Ga3AlP3As (Cm) was studied in PBEsol, where its calculated band gap E_g equals 1.32 eV.
Within AM05, TaMo (Cmmm) is found to have a calculated band gap E_g of 0.00 eV.
Within HSE06@PBE, ordered Sn0.5Ge2.5N4 (F-43m) (+0.8% uniaxial strain along [001]) is found to have a calculated band gap E_g of 2.45 eV.
Within r2SCAN, ordered Sn0.2Ge0.4Si0.4 (Cm) (+1.5% biaxial strain in the (001) plane, other dimensions held) is found to have a calculated band gap E_g of 0.46 eV.
Within r2SCAN, ordered Ge0.5Si0.5O2 (Cmmm) (+1% uniaxial strain along [010]) is found to have a calculated band gap E_g of 3.33 eV.
SnPbSi6 (R3m) was studied in HSE06 (remark: doubtful: the k-points may have missed a band edge, or a crossing of bands), where its calculated band gap E_g equals 0.21 eV.
titanium ditelluride (TiTe2) (P63/mmc) (on the lattice of MoTe2) was studied in LDA, where its calculated band gap E_g equals 0.00 eV. In experiments on unstrained TiTe2 (P-3m1), the band gap is 0 eV (metallic, no gap).
Within PBE0@PBE, a two-dimensional (2D) nanosheet of molybdenum disulphide (MoS2) (+0.5% uniaxial strain along a shortest lattice vector) is found to have a calculated band gap E_g of 2.81 eV.
SrCaMoWO8 (I-4) was studied in HSE06@PBE, where its calculated band gap E_g equals 5.50 eV.
CdZnNbVO7 (P1) (-1% biaxial strain in the (001) plane) was studied in PBEsol0, where its calculated band gap E_g equals 5.12 eV.
Within WC, WTiSSe3 (P3m1) is found to have a calculated band gap E_g of 0.00 eV.
Within revPBE, D022 niobium trialuminide (I4/mmm) (+2.4% uniaxial strain along [001]) is found to have a calculated band gap E_g of 0.00 eV. In the lab, unstrained NbAl3 (tI8 (Al3Ti type), I4/mmm) shows a band gap of 0 eV (a metal, no gap).
Within PBE, VWC (Pmn21) (+1.6% uniaxial strain along [100], other dimensions held) is found to have a calculated band gap E_g of 0.00 eV.
CuSnO2 (P4mm) (+1.5% biaxial strain in the (001) plane) was studied in LDA, where its calculated band gap E_g equals 0.00 eV.
Within HSE06@PBE, zincblende cadmium selenide (F-43m) is found to have a calculated band gap E_g of 1.33 eV. Experimentally, it has a band gap of 1.67 eV (zincblende).
In2GaN3 (I4/mmm) (on the lattice of Sc2GaN3) was studied in PBEsol0, where its calculated band gap E_g equals 2.66 eV.